Q: What does EAM (force field) give for the (110) surface of body-centered cubic Ta (4.6 Å thick)?
A: The surface energy is 1.95 J/m2.
Measurements on Ta (bcc, Im-3m) find a mean surface energy of 2.8 J/m².

Task: estimate the revPBE result for zincblende BP in F-43m, no. 216.
Answer: computed smallest direct gap 3.431 eV
Measurements on BP (F-43m) find a smallest direct gap of 4.25 eV (film, photo- and electroreflectance).

Task: estimate the RPBE result for tetragonal ordered HfTa0.5Nb0.5C2 in P4/mmm, no. 123 (remark: doubtful: it includes the strain energy of another functional's geometry).
Answer: formation energy -0.83 eV/atom

Task: estimate the PBE+D3(BJ) result for a neutral V_W center in trigonal NbWS3Te in P3m1, no. 156 (calculated in a cell of 24 atoms).
Answer: mean outward shift of the defect site's first shell of neighbours 0.023 Å and largest shift of a host atom 0.087 Å

Task: estimate the PET-OMat-S (machine-learned potential) result for the (001) surface of orthorhombic Ni2AuSn in Cmcm, no. 63 (8.6 Å thick).
Answer: surface energy 1.03 J/m2

Task: estimate the AM05 result for CdO in Fm-3m.
Answer: volume 13.1 Å³/atom
Experiment gives it a volume of 12.94 Å³/atom (diffraction).

Task: estimate the LDA result for a two-dimensional crystal of trigonal ordered Sn0.75Ge0.25SSe in P3m1, no. 156 (number of layers: 1) (remark: doubtful).
Answer: ionization potential 6.40 eV

Q: What does r2SCAN+rVV10 give for a neutral V_Mo center (site 3 of 3) in orthorhombic Mo3ReTe8 in Pmm2, no. 25 (24-atom supercell, referenced to the pure elements)?
A: The formation energy is 3.21 eV.

Task: estimate the PBE result for a Li_Be center (site 3 of 3) in monoclinic Be5Fe2Al4 in C2/m, no. 12 (sublattice concentration 1/15).
Answer: density of states within about 0.4 eV of the Fermi level 0.394 states/eV per atom

Q: What does PBEsol give for the (010) surface of monoclinic Ga2Al3NP4 in Cm, no. 8 (3.7 Å thick)?
A: The surface energy is 0.73 J/m2.

Q: What does PBEsol give for the (100) surface of orthorhombic NiSi in Pmmn, no. 59 (10.4 Å thick)?
A: The density of states within about 0.2 eV of the Fermi level is 0.379 states/eV per atom.

Task: estimate the PBEsol result for a C_N center (next to 1 Ge) in trigonal CdGeN2 in P3m1, no. 156 (C doping level: 12.5%).
Answer: density of states within about 0.4 eV of the Fermi level 0.197 states/eV per atom

Task: estimate the HSE06 result for the (001) surface of triclinic La3SiI5 in P-1, no. 2 (9.1 Å thick).
Answer: computed band gap 1.05 eV

Q: What does PBE+D3(BJ) give for Zr2WMoS8 in P3m1?
A: The density of states within about 0.4 eV of the Fermi level is 0.157 states/eV per atom.

Q: What does PBEsol+D3(BJ) give for a neutral V_Cd center in trigonal ordered Cd0.5Zn0.5O in P3m1, no. 156 (36-atom supercell, referenced to the pure elements) (remark: doubtful: it includes the strain energy of another functional's geometry)?
A: The formation energy is 5.25 eV.

Task: estimate the r2SCAN result for monoclinic W2MoSi6 in C2/m, no. 12.
Answer: formation energy -0.37 eV/atom